DFT results

- Ba2ZrPbO6 (P4/mmm), at 2.5 GPa: LDA calculated smallest direct gap 0.846 eV
- Ca6N2SbAs (Fm-3m): HSE06@PBE calculated smallest direct gap 1.566 eV
- BiSbS3, sheet: revPBE+D3(BJ) calculated smallest direct gap 1.027 eV
- Ga2AlPAs2 (I-4m2), biaxially strained by +1% in the (001) plane: HSE06@PBE calculated smallest direct gap 1.673 eV
- CdZrO3 (R3c): LDA calculated smallest direct gap 2.523 eV
- CaVAsO6 (Cm), biaxially strained by +0.5% in the (001) plane: PBEsol calculated smallest direct gap 2.308 eV
- Bi2InSbTe6, sheet, biaxial in-plane strain ε = +0.5%: rSCAN calculated smallest direct gap 1.010 eV
- alpha-CuInSe2, biaxially strained by -0.75% in the (001) plane: HSE06 calculated smallest direct gap 0.722 eV [measured: unstrained CuInSe2 (chalcopyrite, I-42d): band gap = 1.0 eV (298 K)]
- Sb2S3, sheet, biaxial in-plane strain ε = +1%: PBEsol+D3 calculated smallest direct gap 0.968 eV
- ordered PtS0.75SeTe0.25 (Pm), +2% (001) biaxial strain, out-of-plane dimension fixed: PBE (remark: doubtful: the gap is so narrow that the bands may be crossed or inverted) calculated smallest direct gap 0.446 eV
- K2SrH2Br2 (P4/mmm), at p = 8 GPa: r2SCAN+D3(BJ) calculated smallest direct gap 3.080 eV
- ordered Hf0.5Zr0.5SiO4 (Pm), with the lattice vectors of HfZrTi2O8: HSE06 calculated smallest direct gap 6.022 eV
- Ba3HfF10 (Pmmm), on the lattice of Pb3HfF10: BLYP calculated smallest direct gap 5.034 eV
- ordered Na0.5Li0.5TaO3 (R3): PBEsol calculated smallest direct gap 3.315 eV
- Zn3In2S6 (P3m1), +3.6% biaxial strain in the (0001) plane, other dimensions held: PBE+D3 (remark: doubtful: the gap is so narrow that the bands may be crossed or inverted) calculated smallest direct gap 0.079 eV [measured: unstrained Zn3In2S6 (P3m1): band gap = 2.8 eV (optical absorption)]
- AlBN2 (P3m1), biaxially strained by -1.6% in the (0001) plane: GW (G₀W₀@PBEsol) calculated smallest direct gap 6.735 eV
- ordered AlTe0.5Se0.5 (R3m): HSE06@PBE calculated smallest direct gap 1.949 eV
- ordered Ga0.6Al0.4P (I-4m2): PBE0 calculated smallest direct gap 2.921 eV
- ordered Sn0.25Si0.75O2 (Pmm2): PBE calculated smallest direct gap 3.087 eV
- SnSi2O6 (C2): HSE06 calculated smallest direct gap 5.432 eV
- MgZnNBr (R3m): HSE06@PBE calculated smallest direct gap 2.495 eV
- ordered AgTa0.5Nb0.5O3 (R-3): PBEsol calculated smallest direct gap 1.477 eV
- BaCu2SnSe4 (Ama2), biaxially strained by -3% in the (001) plane: HSEsol calculated smallest direct gap 1.330 eV [measured: unstrained BaCu2SnSe4 (Ama2): band gap = 1.8 eV]
- GeSi5 (P3m1): PBE calculated smallest direct gap 1.356 eV